Benchmark for ClF3 (P21/c)

Volume. Calculations give 15.25 Å³/atom with r²SCAN. Measurements give 16.09 Å³/atom (diffraction).